{"compound": "C2Hf2Ta", "space_group": "C2/c", "system": "H interstitial", "method": "r2SCAN", "H–host binding energy for a single guest atom [eV]": 0.54, "ΔV_rel(H_i) [Å3]": -0.1, "difference in total cell magnetic moment (with minus without one interstitial H atom) [Bohr magnetons]": 0.00}
{"compound": "Al2CNb4", "space_group": "Fd-3m", "system": "(211) slab", "method": "r2SCAN", "γ_surf [J/m2]": 2.32}
{"compound": "BaPt5Si2", "space_group": "Immm", "method": "r2SCAN", "volume per atom [Å3/atom]": 17.8}
{"compound": "O8SnTi3", "space_group": "P2/m", "method": "r2SCAN", "energy gain upon hole self-trapping [eV]": 0.17, "energy of the self-trapped hole level above the valence band maximum [eV]": 1.16, "depth of the self-trapped hole level on O [eV]": 1.16}
{"compound": "CuLi2Sb", "space_group": "F-43m", "method": "r2SCAN+rVV10", "net magnetization [μ_B/atom]": 0.00}
{"compound": "RbScO2", "space_group": "R-3m", "method": "HSE06", "calculated electronic band gap [eV]": 4.93}
{"compound": "Ga3Ti5Zn", "space_group": "P63/mcm", "system": "(10-10) slab", "method": "r2SCAN", "r2SCAN Ead(CO) [eV]": -2.922}
{"compound": "GaIr3La6", "space_group": "Amm2", "system": "(011) slab", "method": "r2SCAN", "γ_surf [J/m2]": 0.76}
{"compound": "RhZr3", "space_group": "I-42m", "system": "nonmagnetic calculation", "method": "r2SCAN", "formation energy [eV atom⁻¹]": -0.44}
{"compound": "bismuthyl nitrate", "space_group": "Pcca", "method": "r2SCAN+D4", "compression modulus [GPa]": 60}
{"compound": "Sr2FeTaO6", "space_group": "P21/c", "method": "r2SCAN", "net magnetization [μ_B/atom]": 0.00}
{"compound": "CrNi15Sb4", "space_group": "P21/m", "method": "r2SCAN", "net magnetization [μ_B/atom]": 0.00}
{"compound": "phenacite-type zinc orthogermanate", "system": "(11-20) slab", "method": "r2SCAN", "remark": "about 0.8 eV less on a face of like energy", "electron affinity (semilocal DFT) [eV]": 5.43, "depth of the valence band maximum below the vacuum level in semilocal DFT [eV]": 8.15}
{"compound": "AsMgPSi", "space_group": "I212121", "method": "an optimally tuned hybrid with spin-orbit coupling", "calculated electronic band gap [eV]": 2.11}
{"compound": "MoS2Se2V", "space_group": "P-6m2", "method": "r2SCAN+rVV10", "remark": "the magnetic order is undecided", "largest atomic magnetic moment [Bohr magnetons]": 0.97, "μ0M [T]": 0.10, "absolute spin polarisation at the Fermi level [%]": 9, "energetic preference for ferromagnetism over the lowest-lying alternative ordering [meV per magnetic atom]": 0.0}
{"compound": "Al2CoFe4", "space_group": "R-3m", "method": "r2SCAN", "net magnetization [μ_B/atom]": 1.54}
{"compound": "Ga15O48RuSi16", "space_group": "Cm", "system": "(021) slab", "method": "r2SCAN", "γ_surf [J/m2]": 1.18}
{"compound": "BMoTa", "space_group": "Cmcm", "method": "r2SCAN", "density [g cm⁻³]": 12.47, "ΔE vs. competing phases [meV atom⁻¹]": 42, "atomization energy per atom [eV atom⁻¹]": 7.19, "DOS at the Fermi level [per eV per atom]": 0.34}
{"compound": "HgPm4Se3", "space_group": "I4/mmm", "system": "face: (0 0 1)", "method": "PBEsol", "weighted surface energy of the Wulff shape [J/m2]": 0.69, "Wulff shape flatness": 1, "crystal elongation from the Wulff construction": 1.02, "formation energy E_f of 5 nm NPs [eV atom⁻¹]": -1.394, "proportion of the equilibrium crystal habit covered by {001} faces [%]": 32.8}
{"compound": "calcite-type aluminium orthoborate", "method": "HSE06", "net magnetization [μ_B/atom]": 0.00}
{"compound": "Cu2GaSr", "space_group": "R-3m", "system": "(0001) slab", "method": "r2SCAN+rVV10", "work function φ [eV]": 2.56}
{"compound": "MoO6Sr2Zn", "space_group": "P21/c", "expt.": "MoO6Sr2Zn (I4/m): volume 12.46 Å³/atom (diffraction)", "method": "r2SCAN+rVV10", "volume per atom [Å3/atom]": 12.3}
{"compound": "Ta5N6", "space_group": "P63/mcm", "system": "neutral N vacancy, N-rich", "method": "r2SCAN", "formation enthalpy [eV]": 2.62}
{"compound": "CuPt7", "space_group": "Fm-3m", "system": "(211) slab", "method": "r2SCAN", "γ_surf [J/m2]": 1.98}